Computed values

Calculations on cubic perovskite AlBiO$_{3}$ (at 5 GPa) with PET-OMat-S+D3(BJ) (machine-learned potential) yield a volume per atom of 10.4 Å^3/atom. Calculations on FeB-type HfSi with BLYP yield a density of states within about 0.2 eV of the Fermi energy of 0.225 states/eV per atom. With PBEsol, we obtain for ordered Ta$_{0.5}$Nb$_{0.5}$P (P$\bar{6}$m2) (+1.5% biaxial strain in the (0001) plane) a volume per atom of 15.8 Å^3/atom. With HSE06, we obtain for Sc2GeSiO7 (Cm) (+1.6% biaxial strain in the (001) plane, other dimensions held) a calculated direct gap E$_{g}$,dir of 6.479 eV. Calculations on intermetallic NiPt (R$\bar{3}$m) with PBEsol yield a density of states within about 0.2 eV of the Fermi energy of 1.497 states/eV per atom, an average Fermi velocity of 3.290 10⁵ m/s, a near-E$_{F}$ spin polarization of -62.66 % and a highest spin magnetic moment among all atomic sites of 0.756 μ_B. Experimentally, Ni0.5Pt0.5 (alloy, Fm-3m) has an ordered moment of 0.28 μB (for Ni, magnetic diffuse neutron scattering). Calculations on Si$_{8}$CGe$_{7}$ (Amm2) (+1% uniaxial strain along [100]) with r2SCAN yield a volume per atom of 19.8 Å^3/atom. Calculations on intermetallic ScFe$_{5}$ (P6/mmm) (at 6 GPa) with r2SCAN yield a density of states within about 0.2 eV of the Fermi energy of 0.669 states/eV per atom, a near-E$_{F}$ spin polarization of -50.32 % and a highest spin magnetic moment among all atomic sites of 2.533 μ_B. With PBE, we obtain for rhombohedral Al4C3 (R-3m) a calculated direct gap E$_{g}$,dir of 2.023 eV. With MEAM (force field), we obtain for MnCoNi6 (P4/mmm) (-1% uniaxial strain along [001]) a strain energy E$_{s}$ of 0.493 meV atom⁻¹ and a uniaxial stress σ (positive in tension) of -1.408 GPa. With PET-OMat-S (machine-learned potential), we obtain for V$_{5}$C$_{2}$N$_{3}$ (R$\bar{3}$m) a formation energy from the elements of -0.81 eV atom⁻¹. With LDA, we obtain for Ge$_{2}$SiC (P3m1) (-1.5% biaxial strain in the (0001) plane) a volume per atom of 15.7 Å^3/atom. Calculations on SrMgVO$_{4}$ (strontium magnesium vanadium oxide) (I4mm) (at 5 GPa) with PBE yield a density of states within about 0.2 eV of the Fermi energy of 0.315 states/eV per atom, a near-E$_{F}$ spin polarization of 83.40 % and a highest spin magnetic moment among all atomic sites of 0.599 μ_B.